Simulation summary

TiPdSi₂ (P2₁/m, No. 11) by PBEsol -> density of states within about 0.2 eV of the Fermi energy 0.359 states/eV per atom
Mg₂Ti₃O₈ (P6₃mc, No. 186), point defect Bi_Mg (4-fold site), 1 in 4 by PBEsol (remark: doubtful: the moment doesn't fit the electron count, so bands are partly filled on this k-mesh) -> net magnetic moment of the simulation cell (spin only) 0.607 μ_B, highest spin magnetic moment among all atomic sites 0.161 μ_B
AgAu (P6₃/mmc, No. 194) by r²SCAN -> calculated electronic band gap 0.0 eV
Li₂N₂S₃O₃ (C2, No. 5) by LDA (remark: doubtful: the gap is so narrow that the bands may be inverted) -> directionally averaged hole effective mass (harmonic mean) 1.551 m_0
GaAl3N4 (P3m1), (11-20) surface, 4.7 Å film by PBEsol -> surface energy per unit area 2.4 J/m²
B2 AlIr (Pm-3m), neutral Al vacancy, 32-atom cell, Ir-rich by r²SCAN -> defect formation energy -0.2 eV
Si₃GeSn₂ (Cm, No. 8) by PBE -> E_f 0.1 eV/atom
Ge2As2O (Cmc21) by PBEsol -> E_f -0.4 eV/atom
anti-bixbyite Be₃P₂, point defect Cu_Be, 1 in 24 by r²SCAN -> lattice parameter along the a axis 10.20 Å, average of the 4 shortest interatomic distances from the doping site 2.299 Å, ΔV/V (per-atom volumes) 0.245 %
SrCl₂ (P6̄2m, No. 189) by PBEsol -> E_f -2.6 eV/atom [measured: SrCl2 (Fm-3m): formation enthalpy -828.4 kJ/mol (298 K)]
BiTe (P-3m1), I substituting for Te (site 3 of 3), 1 in 18 by rVV10 (remark: doubtful) -> substitution energy E_sub -0.1 eV
beta-GaSe (P6₃/mmc, No. 194), freestanding sheet, 3 layers by PBEsol+D3(BJ) -> valence band maximum below the vacuum level 5.3 eV [measured: GaSe (P-6m2): ionisation energy 5.4 eV (ultraviolet photoemission in ultrahigh vacuum)]
monoclinic NiP2 (C2/c), (001) surface, 14.5 Å film by PBEsol -> work function Φ 5.0 eV
(010) In₃Ga₂P₃As₂ surface (Imm2, No. 44), 8.2 Å film by PBEsol -> mean nearest-neighbour distance 2.458 Å, slab thickness between the outermost nuclei 6.943 Å, smallest interatomic separation 2.333 Å
MgSiO3 (C2/m), (100) surface, 12.3 Å film by PBEsol -> E_vac − E_CBM 3.2 eV
NaLiZrMoO₆ (R3, No. 146) by PBE -> ρ 4.407 g/cc, mean nearest-neighbour distance 1.985 Å, lattice parameter along the a axis 5.378 Å, cell parameter along the c axis 14.13 Å, average nearest-neighbor distance around Li (CN = 3) 2.144 Å, average nearest-neighbor distance around Na (CN = 3) 2.324 Å
TiW5 (Cmmm), (010) surface, 6.7 Å film by PBEsol (remark: doubtful: it includes the strain energy of another functional's geometry) -> surface energy per unit area 3.7 J/m²
(010) Ge₂Sb₂Te₅ surface (Cm, No. 8), 12.0 Å film by optB88-vdW -> E_vac − E_CBM 4.2 eV
pyrite-type MgTe₂ (Pa3̄, No. 205), point defect I_Te, 1 in 16 by r²SCAN -> net magnetic moment of the simulation cell (spin only) 1 μ_B, highest spin magnetic moment among all atomic sites 0.390 μ_B
Pb₄HfZrSn₂O₁₂ (Amm2, No. 38) by r2SCAN+rVV10 (remark: doubtful) -> electron effective mass m* 0.44 m_0
(110) B2 NiMn surface, 10.1 Å film by revPBE -> work function Φ 4.3 eV
(112̄0) SrSi₂ surface (R3̄m, No. 166), 9.7 Å film by PBEsol -> surface energy per unit area 1.0 J/m²
(100) Li₄Mg surface (C2/m, No. 12), 6.8 Å film by LDA -> density of states within about 0.2 eV of the Fermi energy 0.533 states/eV per atom
ordered Mg₀.₅Zn₀.₅O (P4̄m2, No. 115) by SevenNet-0 (machine-learned potential) -> elastic stiffness constant C44 69.14 GPa, ν (Hill average) 0.342, longitudinal acoustic velocity (polycrystalline average) 6.589 km s⁻¹, polycrystalline shear wave velocity 3.225 km s⁻¹, ΘD (elastic) 466.2 K
PtCuSn₂ (P3̄m1, No. 164) by PET-OMAD-S (machine-learned potential) -> bulk modulus K 104 GPa
cubic perovskite KBiO₃ (Pm3̄m, No. 221) by MACE-MPA-0 (machine-learned potential) -> longitudinal acoustic velocity (polycrystalline average) 4.862 km s⁻¹, polycrystalline shear wave velocity 2.879 km s⁻¹, ΘD (elastic) 376.9 K
(112̄0) InYAl₂N₄ surface (P3m1, No. 156), 5.1 Å film by PBE -> E_vac − E_CBM 3.4 eV
MgZnSe2 (P-4m2) by mBJ -> electron effective mass m* 0.23 m_0
(112̄0) CuPt-type In₀.₅Al₀.₅P surface, 10.0 Å film by PBE+D3(BJ) -> E_vac − E_CBM 4.3 eV
B2 CoAl (Pm3̄m, No. 221), point defect Mo_Al, 1 in 16 by PBEsol -> lattice parameter along the a axis 2.836 Å, average of the 8 shortest interatomic distances from the doping site 2.443 Å, ΔV/V (per-atom volumes) 1.407 %
InGa₄AsP₄ (I4̄, No. 82) by PBEsol -> calculated electronic band gap 1.2 eV
CsVBr₃ (P6₃/mmc, No. 194), neutral point defect v_Br, 30-atom cell by r²SCAN (remark: not the ground state) -> net magnetic moment of the simulation cell (spin only) 19 μ_B, highest spin magnetic moment among all atomic sites 2.735 μ_B